Relaxed structures from a DFT study of Ba on Zr's site in Pb2ZrTiO6 (R3m)

They can include metastable forms and reference structures, such as a clean host or a free molecule. Learned potentials proposed many of the starting structures, and made any amorphous part.

A periodic cell (BaO36Pb12Ti6Zr5), relaxed in r2SCAN with forces of up to 0.17 eV/Å left:
60
Lattice="5.7339 -6.621 -4.7477 -2.867 8.2762 -4.7477 5.7339 6.621 4.7477" pbc="T T T"
O 3.16 0.223 -7.735
Ti 2.715 1.407 -6.323
O 3.653 3.18 -6.173
O 1.55 5.746 -5.432
O 5.804 -1.664 -5.339
O 4.245 0.706 -5.349
O 4.405 5.725 -5.272
O 7.252 5.88 -5.273
O 2.715 3.067 -5.034
Pb 5.807 3.422 -4.671
Zr 5.74 0.066 -4.023
Zr 2.867 5.048 -3.939
Zr 8.601 4.991 -3.924
Ba -0.591 9.534 -3.496
O 4.302 -0.932 -2.968
O 5.789 1.769 -2.898
O 4.407 4.128 -2.871
O 1.341 4.224 -2.928
O 7.33 8.98 -2.889
O 7.23 -0.819 -2.808
O 7.15 4.173 -2.775
O 2.933 6.719 -2.834
O 1.801 9.185 -2.833
Pb 5.478 -3.004 -2.684
O 4.432 9.008 -2.699
Pb 5.463 6.699 -2.568
Pb 8.502 1.56 -2.504
Pb 0.021 6.234 -2.541
Pb 2.926 1.629 -2.394
Ti 2.8 -1.701 -1.581
Ti 8.477 -1.673 -1.618
Ti -0.024 3.219 -1.606
Ti 5.763 3.331 -1.479
Ti 2.85 8.286 -1.507
O 3.087 -0.105 -0.692
O 1.507 2.622 -0.732
O 4.364 2.437 -0.63
O 10.094 2.429 -0.595
O 7.145 7.199 -0.636
O 8.685 -0.008 -0.523
O 7.17 2.437 -0.529
O 4.342 7.43 -0.549
O 1.464 7.515 -0.542
O 4.448 12.341 -0.51
O 5.624 4.862 -0.418
O 2.965 9.925 -0.45
Pb 5.451 0.199 -0.177
Pb 2.835 4.603 -0.237
Pb 5.579 9.943 -0.207
Pb 8.605 4.979 -0.095
Zr 5.69 6.594 0.823
Zr 8.611 1.603 0.859
O 8.761 3.383 1.833
O 5.778 8.423 1.795
O 3.087 3.569 1.878
O 7.281 5.727 1.874
O 4.429 10.836 1.907
Pb 5.441 3.167 2.092
O 4.291 5.941 2.084
Pb 5.335 6.419 4.246

A periodic cell (BaO36Pb12Ti6Zr5, charge +2), relaxed in r2SCAN with forces of up to 0.17 eV/Å left:
60
Lattice="5.7339 -6.621 -4.7477 -2.867 8.2762 -4.7477 5.7339 6.621 4.7477" pbc="T T T"
O 3.822 2.511 -7.479
Pb 2.668 4.666 -7.326
Ti 2.883 1.581 -6.184
O 5.723 -1.667 -5.305
O 2.631 3.34 -5.208
O 1.387 5.846 -5.236
O 4.246 5.906 -5.16
O 4.182 0.875 -5.123
O 7.169 6.036 -5.144
Pb 0.171 3.228 -4.876
Pb 5.8 3.137 -4.819
Zr 5.698 -0.02 -3.893
Zr 8.662 4.95 -3.857
Zr 2.905 4.898 -3.818
Ba 0.369 9.428 -3.464
O 6.973 4.136 -3.066
O 2.558 6.819 -2.867
O 6.995 8.949 -2.918
O 4.205 -0.865 -2.815
O 7.223 -0.934 -2.846
O 0.242 1.693 -2.8
O 5.852 1.727 -2.823
O 1.242 4.224 -2.85
O 8.494 6.585 -2.678
O 4.179 8.883 -2.726
O 4.214 3.955 -2.629
Pb 5.967 6.752 -2.632
Pb 8.605 1.602 -2.494
Pb 0.107 6.23 -2.472
Pb 2.75 1.568 -2.424
Ti 2.896 -1.732 -1.566
Ti 5.9 3.471 -1.644
Ti 8.491 -1.635 -1.506
Ti 0.02 3.182 -1.466
Ti 2.953 8.182 -1.436
O 2.491 10.023 -0.851
O 2.627 -0.104 -0.79
O 7.463 2.753 -0.771
O 5.829 5.062 -0.679
O 1.23 7.61 -0.669
O 8.374 0.089 -0.607
O 4.222 12.242 -0.641
O 10.191 2.327 -0.458
O 1.563 2.635 -0.55
O 7.014 7.546 -0.533
Pb 5.809 -0.386 -0.398
O 4.124 7.479 -0.3
O 4.745 2.629 -0.221
Pb 8.609 4.863 -0.123
Pb 11.379 0.142 -0.027
Pb 2.779 4.612 -0.028
Zr 5.718 6.59 0.797
Zr 8.332 1.634 0.867
O 5.571 2.332 0.927
O 7.066 5.37 1.799
O 8.76 3.33 1.861
O 4.269 10.565 1.956
O 3.156 3.524 2.082
O 4.32 5.794 2.061
Pb 5.485 3.811 2.544

A periodic cell (BaO36Pb12Ti6Zr5, charge +1, atomic moments summing to 0.9 μB), relaxed in r2SCAN with forces of up to 0.43 eV/Å left:
60
Lattice="5.7339 -6.621 -4.7477 -2.867 8.2762 -4.7477 5.7339 6.621 4.7477" pbc="T T T"
O 3.157 0.218 -7.744
Ti 2.705 1.368 -6.334
O 3.627 3.223 -6.06
O 4.247 0.745 -5.359
O 1.555 5.739 -5.437
O 5.797 -1.668 -5.328
O 4.414 5.733 -5.254
O 7.253 5.858 -5.282
O 2.675 3.064 -5.021
Pb 5.825 3.454 -4.628
Zr 5.739 0.075 -4.037
Zr 8.61 4.996 -3.939
Zr 2.853 5.079 -3.928
Ba -0.603 9.53 -3.474
O 4.317 -0.938 -2.963
O 3.05 -3.232 -2.927
O 5.808 1.789 -2.928
O 4.396 4.099 -2.911
O 1.346 4.238 -2.905
O 7.385 9.02 -2.869
O 7.228 -0.811 -2.806
O 7.128 4.175 -2.807
O 2.937 6.733 -2.83
O 1.81 9.191 -2.836
Pb 5.474 -2.963 -2.692
O 4.458 9.019 -2.681
Pb 5.459 6.711 -2.586
Pb 8.507 1.552 -2.517
Pb 0.021 6.221 -2.543
Pb 2.907 1.622 -2.378
Ti 2.794 -1.7 -1.587
Ti 8.475 -1.674 -1.613
Ti -0.016 3.211 -1.611
Ti 5.76 3.319 -1.466
Ti 2.848 8.288 -1.51
O 3.078 -0.113 -0.684
O 1.507 2.609 -0.725
O 7.146 7.162 -0.665
O 4.37 2.416 -0.639
O 10.105 2.423 -0.596
O 8.7 -0.016 -0.508
O 7.18 2.444 -0.53
O 4.343 7.435 -0.546
O 1.462 7.514 -0.55
O 4.453 12.32 -0.52
O 5.612 4.854 -0.429
O 2.971 9.91 -0.431
Pb 5.451 0.202 -0.179
Pb 2.806 4.608 -0.221
Pb 5.537 9.932 -0.214
Pb 8.599 4.949 -0.102
Zr 5.685 6.587 0.812
Zr 8.633 1.602 0.859
O 5.792 8.419 1.784
O 3.076 3.569 1.876
O 7.284 5.721 1.868
O 4.427 10.828 1.906
Pb 5.427 3.177 2.071
O 4.295 5.935 2.082
Pb 5.344 6.426 4.221

A periodic cell (BaO36Pb12Ti6Zr5, charge +2), relaxed in r2SCAN with forces of up to 0.18 eV/Å left:
60
Lattice="5.7339 -6.621 -4.7477 -2.867 8.2762 -4.7477 5.7339 6.621 4.7477" pbc="T T T"
O 3.501 0.11 -7.75
O 3.546 2.799 -7.596
Ti 2.891 1.758 -6.218
O 4.561 1.072 -5.484
O 5.605 -1.538 -5.294
O 4.294 5.736 -5.284
O 1.482 5.888 -5.321
O 7.218 6.005 -5.269
O 2.64 3.202 -5.085
Pb 0.056 3.395 -4.897
Pb 5.612 3.479 -4.725
Zr 5.737 0.111 -3.885
Zr 2.883 5.071 -3.878
Ba 0.27 9.662 -3.438
O 5.988 1.963 -2.953
O 4.127 -0.699 -2.879
O 0.183 1.839 -2.862
O 4.206 3.912 -2.88
O 6.859 4.719 -2.866
O 3.898 9.305 -2.903
O 1.149 4.558 -2.848
O 6.84 8.452 -2.783
O 3.779 6.628 -2.738
O 1.463 7.521 -2.722
Pb 5.922 -3.137 -2.645
O 6.989 -0.691 -2.576
Pb 8.499 1.502 -2.639
Pb -0.222 6.234 -2.408
Pb 2.834 1.674 -2.335
Pb 5.844 6.588 -2.233
Ti 2.94 -1.662 -1.564
Ti 8.658 -1.609 -1.526
Ti -0.081 3.205 -1.494
Ti 5.705 3.318 -1.494
Ti 2.935 8.111 -1.424
O 1.461 2.729 -0.651
O 4.352 12.173 -0.656
O 2.539 -0.131 -0.64
O 4.428 2.402 -0.646
O 5.467 5.051 -0.568
O 7.323 7.116 -0.618
O 8.337 0.068 -0.525
O 7.194 2.706 -0.514
O 4.575 7.727 -0.545
O 2.594 9.838 -0.543
O 10.141 2.383 -0.404
Pb 5.942 -0.133 -0.33
Pb 2.852 4.789 -0.198
O 1.86 7.243 -0.164
Pb 0.138 0.025 -0.124
Pb 8.576 4.902 -0.107
Zr 2.874 11.537 0.671
Zr 8.534 1.582 0.864
Zr 5.721 6.652 0.933
O 7.13 5.541 1.823
O 8.647 3.335 1.883
O 2.693 3.756 1.881
O 4.285 10.718 1.926
O 4.101 6.037 1.952
Pb 6.03 3.372 2.109

A periodic cell (BaO36Pb12Ti6Zr5, charge -2), relaxed in r2SCAN with forces of up to 0.15 eV/Å left:
60
Lattice="5.7339 -6.621 -4.7477 -2.867 8.2762 -4.7477 5.7339 6.621 4.7477" pbc="T T T"
O 1.465 2.683 -7.295
O 4.139 2.744 -6.737
Ti 2.847 1.623 -6.2
O 1.558 5.35 -5.539
O 7.235 5.763 -5.298
Pb 5.961 3.207 -5.165
O 4.387 5.656 -5.232
O 5.532 -1.746 -5.099
Pb 0.168 3.318 -5.082
O 4.052 0.647 -5.029
O 0.457 7.646 -4.951
O 2.565 2.976 -4.65
Zr 2.888 4.953 -3.965
Zr 8.651 4.98 -3.997
Zr 5.763 -0.049 -3.949
O 3.046 -3.129 -3.047
O 0.998 4.536 -2.984
Pb 8.803 1.669 -2.886
O 5.699 1.832 -2.897
O 2.668 6.753 -2.874
Pb 3.083 1.734 -2.785
O 8.485 6.821 -2.846
Pb 5.477 -3.355 -2.742
O 6.962 4.385 -2.718
Pb 0.177 6.61 -2.692
Pb 5.94 6.577 -2.681
O 4.248 9.138 -2.694
O 4.418 -0.815 -2.555
O 1.537 -0.749 -2.609
O 7.254 -0.697 -2.62
O 4.095 4.08 -2.521
O 9.794 4.146 -2.515
O 1.545 9.313 -2.401
Ti 2.849 -1.748 -1.608
Ti 8.516 -1.689 -1.602
Ti -0.034 3.331 -1.644
Ti 5.832 3.253 -1.568
Ti 2.933 8.277 -1.584
O 1.621 2.929 -1.068
O 7.345 2.53 -0.63
O 7.007 7.301 -0.599
Pb 5.562 -0.015 -0.493
O 10.282 2.25 -0.459
Pb 8.736 4.937 -0.453
O 1.349 7.423 -0.522
O 4.456 12.237 -0.468
O 4.687 2.247 -0.409
Pb 3.022 4.928 -0.441
O 4.138 7.307 -0.408
O 5.541 4.806 -0.265
O 8.79 -0.192 -0.176
O 2.867 9.738 -0.155
Ba 2.447 1.479 0.687
Zr 8.582 1.626 0.791
Zr 5.788 6.573 0.832
Pb 5.423 3.121 1.828
O 3.117 3.699 1.813
O 5.648 8.483 1.774
O 4.312 6.05 2.229
Pb 5.363 6.441 4.228

A periodic cell (BaO36Pb12Ti6Zr5, charge +1, atomic moments summing to 0.9 μB), relaxed in r2SCAN:
60
Lattice="5.7339 -6.621 -4.7477 -2.867 8.2762 -4.7477 5.7339 6.621 4.7477" pbc="T T T"
O 3.963 2.553 -7.565
Ti 2.894 1.671 -6.253
O 5.677 -1.693 -5.287
O 4.231 0.8 -5.301
O 1.285 5.677 -5.298
O 4.181 5.883 -5.334
O 2.773 3.287 -5.19
O 7.054 5.759 -5.235
Pb 0.231 3.344 -4.954
Pb 2.931 -1.618 -4.883
Pb 5.603 3.395 -4.665
Zr 5.773 0.03 -4.01
Zr 2.855 5.01 -3.951
Zr 8.621 5.069 -3.916
Ba 0.64 9.526 -3.446
O 5.622 1.799 -2.961
O 7.073 4.065 -2.965
O 2.559 6.846 -3.018
O 4.194 -0.866 -2.868
O 4.377 4.253 -2.865
O 4.059 9.048 -2.853
O 1.302 4.197 -2.833
O 8.521 6.719 -2.825
Pb 6.037 -3.448 -2.69
O 7.155 -0.663 -2.728
O 7.028 9.02 -2.686
Pb 5.992 6.654 -2.582
Pb 8.607 1.58 -2.485
Pb -0.004 6.217 -2.525
Pb 2.928 1.623 -2.364
Ti 2.956 -1.677 -1.601
Ti 8.722 -1.688 -1.593
Ti 3.013 7.959 -1.595
Ti -0.079 3.217 -1.544
Ti 5.8 3.335 -1.526
O 2.149 9.858 -1.245
O 2.688 -0.101 -0.654
O 4.269 2.626 -0.69
O 4.311 7.145 -0.68
O 4.209 12.324 -0.655
Pb 6.096 -0.184 -0.607
O 7.133 2.378 -0.639
O 1.337 2.487 -0.602
O 1.424 7.414 -0.649
O 8.477 -0.028 -0.514
O 9.994 2.416 -0.546
O 5.875 4.889 -0.509
O 7.135 7.428 -0.539
Pb 2.881 4.563 -0.197
O 3.094 9.65 -0.239
Pb 0.313 0.182 -0.15
Zr 5.735 6.656 0.803
Zr 8.555 1.581 0.878
O 8.424 3.407 1.793
O 5.644 8.411 1.826
O 2.646 3.542 1.894
O 7.16 5.69 1.863
O 4.223 5.762 1.929
O 4.347 10.826 1.932
Pb 6.037 3.617 2.067

A periodic cell (BaO36Pb12Ti6Zr5, charge +2), relaxed in HSE06 with forces of up to 0.11 eV/Å left:
60
Lattice="5.7339 -6.621 -4.7477 -2.867 8.2762 -4.7477 5.7339 6.621 4.7477" pbc="T T T"
O 3.819 2.495 -7.504
Pb 2.977 4.697 -7.287
Ti 2.885 1.587 -6.163
O 7.177 5.831 -5.364
O 5.796 -1.664 -5.306
O 4.175 0.813 -5.194
O 2.73 3.322 -5.2
O 1.366 5.743 -5.235
O 4.244 5.938 -5.143
Pb 0.261 3.337 -4.912
Pb 5.84 3.103 -4.785
Pb 5.662 -6.506 -4.686
Zr 5.697 -0.034 -3.907
Zr 8.663 4.883 -3.884
Zr 2.933 4.909 -3.783
Ba 0.396 9.454 -3.434
O 6.991 4.113 -3.036
O 4.236 -0.983 -2.864
O 5.8 1.745 -2.881
O 1.264 4.171 -2.881
O 2.553 6.778 -2.873
O 4.11 8.844 -2.885
O 7.286 -0.719 -2.85
O 8.417 6.617 -2.787
O 6.981 8.965 -2.84
O 8.227 -3.133 -2.709
O 4.26 4.007 -2.608
Pb 6.002 6.717 -2.615
Pb 8.436 1.498 -2.493
Pb 0.122 6.202 -2.491
Pb 2.636 1.529 -2.373
Ti 3.043 -1.696 -1.551
Ti 8.545 -1.745 -1.557
Ti 5.883 3.494 -1.608
Ti -0.068 3.166 -1.455
Ti 2.97 8.176 -1.442
O 7.339 2.608 -0.755
O 2.761 -0.104 -0.742
O 6.012 5.075 -0.688
O 1.257 7.624 -0.688
O 2.681 9.932 -0.746
O 8.465 0.033 -0.603
O 1.465 2.561 -0.603
O 4.233 12.384 -0.559
O 7.043 7.571 -0.506
O 10.135 2.424 -0.376
O 4.143 7.386 -0.404
Pb 6.01 -0.307 -0.259
O 4.644 2.85 -0.12
Pb 8.561 4.839 -0.097
Pb 2.703 4.615 -0.049
Zr 5.691 6.671 0.768
Zr 8.414 1.636 0.891
O 5.407 2.522 1.014
O 7.124 5.631 1.837
O 8.331 3.356 1.917
O 4.344 5.472 1.853
O 5.825 8.306 1.965
O 4.304 10.665 1.979
Pb 5.838 3.96 2.507

A periodic cell (BaO36Pb12Ti6Zr5, charge +1, net moment 1 μB), relaxed in HSE06 with forces of up to 0.17 eV/Å left:
60
Lattice="5.7339 -6.621 -4.7477 -2.867 8.2762 -4.7477 5.7339 6.621 4.7477" pbc="T T T"
O 3.12 0.159 -7.719
Ti 2.705 1.31 -6.357
O 3.559 3.216 -6.055
O 5.802 -1.656 -5.353
O 4.265 0.802 -5.374
O 1.551 5.748 -5.43
O 4.386 5.781 -5.277
O 7.249 5.861 -5.287
O 2.69 3.089 -5.069
Pb 5.841 3.423 -4.605
Zr 5.732 0.091 -4.046
Zr 8.606 4.971 -3.942
Zr 2.858 5.108 -3.899
Ba -0.59 9.53 -3.473
O 4.328 -0.94 -2.987
O 3.046 -3.233 -2.926
O 5.816 1.774 -2.92
O 4.395 4.104 -2.934
O 1.347 4.257 -2.915
O 7.398 9.001 -2.869
O 7.243 -0.823 -2.842
O 7.142 4.139 -2.836
O 2.942 6.741 -2.814
O 1.806 9.185 -2.82
Pb 5.445 -2.927 -2.693
O 4.459 8.998 -2.727
Pb 0.017 6.203 -2.553
Pb 5.442 6.709 -2.559
Pb 8.477 1.55 -2.484
Pb 2.91 1.633 -2.341
Ti 2.781 -1.697 -1.567
Ti 8.45 -1.684 -1.614
Ti -0.018 3.199 -1.602
Ti 2.839 8.291 -1.497
Ti 5.775 3.325 -1.448
O 3.068 -0.107 -0.699
O 1.504 2.634 -0.719
O 7.159 7.175 -0.659
O 4.402 2.431 -0.639
O 10.116 2.449 -0.6
O 4.369 7.449 -0.553
O 8.719 -0.001 -0.539
O 7.189 2.446 -0.534
O 1.493 7.51 -0.548
O 2.999 9.914 -0.461
O 4.444 12.357 -0.52
O 5.647 4.857 -0.447
Pb 2.763 4.653 -0.191
Pb 5.515 9.911 -0.183
Pb 5.451 0.215 -0.148
Pb 8.569 4.91 -0.066
Zr 5.694 6.59 0.821
Zr 8.662 1.592 0.879
O 5.804 8.412 1.8
O 3.055 3.568 1.889
O 7.294 5.709 1.864
O 4.448 10.815 1.869
Pb 5.402 3.179 2.096
O 4.315 5.912 2.075
Pb 5.331 6.381 4.203

A periodic cell (BaO36Pb12Ti6Zr5), relaxed in HSE06 with forces of up to 0.11 eV/Å left:
60
Lattice="5.7339 -6.621 -4.7477 -2.867 8.2762 -4.7477 5.7339 6.621 4.7477" pbc="T T T"
O 3.123 0.193 -7.706
Ti 2.721 1.395 -6.313
O 3.636 3.165 -6.197
O 5.82 -1.66 -5.361
O 1.541 5.751 -5.432
O 4.25 0.717 -5.349
O 4.387 5.763 -5.294
O 7.251 5.879 -5.274
O 2.735 3.084 -5.081
Pb 5.803 3.399 -4.636
Zr 5.737 0.065 -4.027
Zr 2.873 5.049 -3.936
Zr 8.605 4.985 -3.917
Ba -0.597 9.542 -3.497
O 4.319 -0.939 -2.982
O 5.801 1.76 -2.913
O 4.411 4.126 -2.891
O 1.343 4.232 -2.948
O 7.308 8.959 -2.904
O 7.248 -0.83 -2.844
O 7.159 4.146 -2.805
O 2.929 6.713 -2.845
O 1.788 9.178 -2.818
Pb 5.453 -2.996 -2.666
O 4.416 8.995 -2.748
Pb 8.482 1.562 -2.481
Pb 0.024 6.217 -2.538
Pb 5.452 6.727 -2.544
Pb 2.932 1.638 -2.363
Ti 2.784 -1.695 -1.564
Ti 8.457 -1.678 -1.623
Ti -0.02 3.206 -1.593
Ti 5.771 3.34 -1.458
Ti 2.839 8.291 -1.492
O 3.084 -0.107 -0.702
O 1.507 2.634 -0.736
O 8.695 0.004 -0.554
O 10.103 2.448 -0.601
O 4.393 2.452 -0.639
O 7.15 7.234 -0.62
O 4.348 7.438 -0.56
O 1.482 7.502 -0.555
O 7.182 2.443 -0.546
O 2.967 9.926 -0.469
O 4.439 12.366 -0.52
O 5.656 4.871 -0.44
Pb 2.809 4.63 -0.196
Pb 5.6 9.939 -0.16
Pb 5.457 0.189 -0.129
Pb 8.591 4.976 -0.059
Zr 5.696 6.6 0.829
Zr 8.62 1.6 0.873
O 8.758 3.383 1.832
O 5.783 8.421 1.8
O 3.082 3.567 1.889
O 7.293 5.728 1.862
O 4.444 10.825 1.882
Pb 5.423 3.16 2.13
O 4.309 5.922 2.066
Pb 5.312 6.388 4.257

A periodic cell (BaO36Pb12Ti6Zr5, charge +2), relaxed in HSE06 with forces of up to 0.12 eV/Å left:
60
Lattice="5.7339 -6.621 -4.7477 -2.867 8.2762 -4.7477 5.7339 6.621 4.7477" pbc="T T T"
O 3.568 0.069 -7.761
O 3.564 2.763 -7.578
Ti 2.902 1.779 -6.181
O 4.531 1.083 -5.449
O 5.594 -1.52 -5.322
O 4.278 5.768 -5.291
O 1.474 5.892 -5.336
O 7.22 5.999 -5.292
O 2.646 3.228 -5.109
Pb 0.054 3.394 -4.851
Pb 5.608 3.468 -4.703
Zr 5.717 0.11 -3.878
Zr 2.894 5.099 -3.859
Ba 0.299 9.672 -3.458
O 4.125 -0.719 -2.892
O 0.18 1.827 -2.855
O 5.968 1.957 -2.947
O 4.209 3.919 -2.915
O 1.139 4.583 -2.878
O 6.867 4.76 -2.878
O 3.909 9.297 -2.936
O 6.817 8.427 -2.815
O 3.789 6.621 -2.728
O 1.437 7.539 -2.706
Pb 5.926 -3.151 -2.597
O 6.988 -0.704 -2.615
Pb 8.496 1.483 -2.624
Pb -0.195 6.251 -2.39
Pb 2.824 1.686 -2.308
Pb 5.85 6.592 -2.218
Ti 2.95 -1.661 -1.556
Ti 8.682 -1.627 -1.52
Ti -0.107 3.186 -1.486
Ti 5.704 3.319 -1.484
Ti 2.93 8.114 -1.396
O 2.551 -0.135 -0.666
O 4.41 2.46 -0.658
O 1.428 2.732 -0.664
O 4.349 12.177 -0.672
O 8.329 0.07 -0.556
O 5.477 5.064 -0.59
O 7.314 7.139 -0.622
O 7.175 2.692 -0.537
O 4.557 7.717 -0.543
O 2.632 9.835 -0.548
O 10.13 2.378 -0.421
Pb 5.982 -0.127 -0.338
O 1.856 7.261 -0.177
Pb 0.153 0.016 -0.09
Pb 2.849 4.789 -0.143
Pb 8.569 4.904 -0.072
Zr 2.89 11.527 0.682
Zr 8.523 1.569 0.872
Zr 5.719 6.654 0.934
O 7.126 5.546 1.807
O 8.626 3.327 1.866
O 2.694 3.744 1.911
O 4.1 6.025 1.929
O 4.281 10.67 1.893
Pb 6.048 3.36 2.131

A periodic cell (BaO36Pb12Ti6Zr5, charge -2), relaxed in HSE06 with forces of up to 0.12 eV/Å left:
60
Lattice="5.7339 -6.621 -4.7477 -2.867 8.2762 -4.7477 5.7339 6.621 4.7477" pbc="T T T"
O 1.473 2.668 -7.319
O 4.146 2.688 -6.736
Ti 2.868 1.609 -6.2
O 1.549 5.37 -5.518
O 7.246 5.805 -5.273
O 5.539 -1.692 -5.166
Pb 5.993 3.149 -5.153
O 4.378 5.676 -5.243
O 4.048 0.665 -4.998
Pb 0.207 3.33 -5.046
O 0.429 7.687 -5.03
O 2.575 2.999 -4.67
Zr 2.902 4.975 -3.962
Zr 8.654 4.981 -3.99
Zr 5.768 -0.051 -3.932
O 3.042 -3.153 -3.023
O 1.025 4.513 -2.986
Pb 8.835 1.683 -2.884
O 5.7 1.813 -2.86
O 2.656 6.756 -2.87
Pb 3.086 1.783 -2.809
O 8.49 6.793 -2.797
Pb 5.433 -3.35 -2.716
O 6.966 4.359 -2.723
Pb 0.211 6.567 -2.673
O 4.236 9.135 -2.686
O 4.428 -0.872 -2.601
O 1.538 -0.778 -2.641
O 7.269 -0.722 -2.65
O 9.82 4.143 -2.554
Pb 5.991 6.526 -2.619
O 4.082 4.074 -2.538
O 1.559 9.319 -2.402
Ti 2.809 -1.742 -1.618
Ti 8.489 -1.692 -1.604
Ti -0.035 3.316 -1.627
Ti 2.943 8.288 -1.589
Ti 5.865 3.231 -1.537
O 1.579 2.921 -1.038
O 7.319 2.531 -0.601
O 7.002 7.316 -0.583
Pb 5.513 -0.01 -0.531
O 10.238 2.306 -0.486
Pb 3.069 4.924 -0.46
O 1.326 7.453 -0.526
O 4.443 12.253 -0.473
O 4.673 2.291 -0.41
Pb 8.795 4.93 -0.449
O 4.118 7.311 -0.409
O 5.543 4.843 -0.313
O 8.779 -0.148 -0.224
O 2.85 9.749 -0.17
Ba 2.438 1.482 0.703
Zr 8.571 1.606 0.821
Zr 5.792 6.576 0.841
O 5.648 8.476 1.777
Pb 5.402 3.111 1.856
O 3.124 3.691 1.861
O 4.32 6.044 2.213
Pb 5.319 6.422 4.217

A periodic cell (BaO36Pb12Ti6Zr5, charge +2), relaxed in DD-RSH-CAM with forces of up to 0.14 eV/Å left:
60
Lattice="5.7339 -6.621 -4.7477 -2.867 8.2762 -4.7477 5.7339 6.621 4.7477" pbc="T T T"
Pb 2.75 1.787 -9.382
O 3.812 2.49 -7.481
Pb 2.986 4.689 -7.252
Ti 2.906 1.574 -6.144
O 7.167 5.809 -5.395
O 5.794 -1.674 -5.313
O 1.357 5.715 -5.253
O 4.184 0.805 -5.187
O 2.729 3.304 -5.194
O 4.228 5.923 -5.174
Pb 3.12 7.937 -4.957
Pb 0.277 3.351 -4.889
Pb 5.927 3.094 -4.774
Zr 5.687 -0.043 -3.9
Zr 8.676 4.874 -3.895
Zr 2.964 4.881 -3.778
Ba 0.377 9.48 -3.461
O 7.014 4.138 -3.009
O 4.237 -0.995 -2.864
O 5.853 1.745 -2.911
O 1.287 4.187 -2.886
O 2.59 6.753 -2.886
O 4.07 8.883 -2.86
O 6.969 8.988 -2.875
O 7.276 -0.725 -2.849
O 8.411 6.629 -2.808
O 8.226 -3.111 -2.729
O 4.296 4.004 -2.609
Pb 6.037 6.714 -2.595
Pb 8.406 1.485 -2.469
Pb 0.162 6.207 -2.479
Pb 2.588 1.491 -2.342
Ti 3.043 -1.714 -1.558
Ti 8.521 -1.737 -1.56
Ti 5.883 3.507 -1.6
Ti -0.089 3.175 -1.473
Ti 2.976 8.165 -1.423
O 2.776 -0.137 -0.74
O 7.318 2.595 -0.746
O 6.031 5.074 -0.681
O 1.273 7.585 -0.711
O 8.428 0.016 -0.586
O 1.438 2.559 -0.613
O 2.673 9.859 -0.633
O 4.218 12.351 -0.614
O 7.047 7.571 -0.537
O 10.109 2.437 -0.423
O 4.164 7.366 -0.429
O 4.657 2.888 -0.107
Pb 8.571 4.823 -0.089
Pb 2.665 4.618 -0.046
Zr 5.689 6.69 0.75
Zr 8.369 1.638 0.895
O 5.384 2.573 1.039
O 7.126 5.658 1.832
O 8.352 3.383 1.876
O 4.335 5.516 1.854
O 5.842 8.33 1.932
O 4.338 10.698 1.963
Pb 5.807 4.039 2.485

A periodic cell (BaO36Pb12Ti6Zr5, charge +1, net moment 1 μB), relaxed in DD-RSH-CAM with forces of up to 0.15 eV/Å left:
60
Lattice="5.7339 -6.621 -4.7477 -2.867 8.2762 -4.7477 5.7339 6.621 4.7477" pbc="T T T"
O 3.091 0.115 -7.684
Ti 2.693 1.281 -6.356
O 3.527 3.171 -6.097
O 5.814 -1.649 -5.375
O 4.261 0.806 -5.379
O 1.545 5.775 -5.429
O 4.378 5.78 -5.298
O 7.25 5.862 -5.282
O 2.712 3.11 -5.092
Pb 5.827 3.423 -4.599
Zr 5.732 0.103 -4.065
Zr 8.608 4.954 -3.948
Zr 2.867 5.129 -3.901
Ba -0.591 9.539 -3.492
O 4.338 -0.941 -3.009
O 3.047 -3.237 -2.915
O 7.247 -0.825 -2.855
O 5.815 1.769 -2.927
O 4.393 4.117 -2.938
O 1.355 4.262 -2.938
O 7.358 8.952 -2.863
O 7.144 4.115 -2.847
O 2.953 6.738 -2.798
O 1.808 9.183 -2.814
Pb 5.455 -2.884 -2.667
O 4.456 8.99 -2.745
Pb 0.012 6.181 -2.56
Pb 8.465 1.559 -2.458
Pb 5.441 6.724 -2.523
Pb 2.916 1.639 -2.32
Ti 2.78 -1.697 -1.556
Ti 8.449 -1.675 -1.62
Ti -0.022 3.199 -1.599
Ti 5.781 3.337 -1.46
Ti 2.841 8.289 -1.502
O 3.07 -0.095 -0.72
O 4.419 2.434 -0.652
O 1.505 2.648 -0.727
O 8.72 0.005 -0.554
O 10.121 2.453 -0.593
O 7.162 7.181 -0.624
O 4.377 7.464 -0.551
O 7.195 2.455 -0.549
O 5.672 4.863 -0.46
O 1.505 7.515 -0.544
O 3.011 9.918 -0.48
O 4.443 12.377 -0.51
Pb 2.741 4.65 -0.181
Pb 5.52 9.89 -0.154
Pb 5.452 0.249 -0.14
Pb 8.557 4.907 -0.03
Zr 5.695 6.588 0.827
Zr 8.661 1.583 0.893
O 5.798 8.405 1.816
O 3.064 3.579 1.893
O 7.297 5.701 1.86
O 4.458 10.799 1.858
Pb 5.388 3.177 2.112
O 4.334 5.899 2.076
Pb 5.317 6.356 4.199
